orthorhombic SnGeO₄ [Cmmm, No. 65], under biaxial strain of -1.5% in the (010) plane / CHGNet 0.3.0 (machine-learned potential) / volume per atom: 10.9 Å³/atom
In2O3 [R-3], +3.6% shear strain between [0001] and [11-20] / DFT-PBEsol / calculated band-gap energy: 1.18 eV [measured: In2O3 (Ia-3): optical gap 3.75 eV (direct, undoped)]
tetragonal LaLuAl₂O₆ [I4̄2m, No. 121], under biaxial strain of +2% in the (001) plane / DFT-PBEsol / strain energy: 7.872 meV/atom / mean in-plane stress σ_∥ (positive = tensile): 6.190 GPa
rhombohedral KLi₆BiO₆ [R3̄m, No. 166] / DFT-PBE / lowest zone-centre optic mode frequency (negative when imaginary): 78.66 cm⁻¹ / orientationally averaged electronic relative permittivity ε_r,∞: 3.832 / static refractive index n(0) averaged over directions: 1.958
orthorhombic tridymite (SiO₂) [C222₁, No. 20] / revPBE / CBM effective mass: 0.56 m₀ [measured: SiO2 (amorphous): electron mass 0.5 m_e (film, tunnelling effective mass, thermally grown thin oxide, Fowler-Nordheim tunnelling)]
Mo6SnS8 [R-3], +1.6% biaxial strain in the (10-10) plane, other dimensions held / DFT-PBEsol / strain energy: 5.854 meV/atom / mean in-plane stress σ_∥ (positive = tensile): 3.227 GPa
β-Sn-type InSb, under biaxial strain of +1% in the (001) plane / DFT-PBEsol / volume per atom: 27.1 Å³/atom [measured: unstrained InSb (F-43m): volume 33.85 Å³/atom (diffraction)]
NbWS2Se2, sheet, +1% uniaxial strain along a shortest lattice vector / DFT-PBEsol / density of electronic states g(E) within roughly 0.2 eV on either side of the Fermi level: 0.513 states/eV per atom / strain energy: 1.018 meV/atom / uniaxial stress as force per unit width (positive for tension): 1.087 N/m
tetragonal AuZr₂ [I4/mmm, No. 139] / DFT-PBE (remark: doubtful) / density of electronic states g(E) within roughly 0.2 eV on either side of the Fermi level: 0.523 states/eV per atom / Fermi-surface average of v_F: 4.212 10⁵ m/s
hcp Cd, ε_[112̄0] = +0.75%, uniaxial / DFT (LDA) / calculated band-gap energy: 0.00 eV [measured: unstrained Cd (P63/mmc): band gap 0 eV (a metal, no gap)]
Mg2GeO2Se2 [Cm], on the lattice of Mg2GeO2S2 / PBE+D3(BJ) (remark: doubtful: the gap is so narrow that the bands may be crossed or inverted) / calculated smallest direct gap: 0.094 eV
rhombohedral Cs₄TiGeCl₁₂ [R3̄m, No. 166] / r2SCAN+D3(BJ) / calculated smallest direct gap: 2.562 eV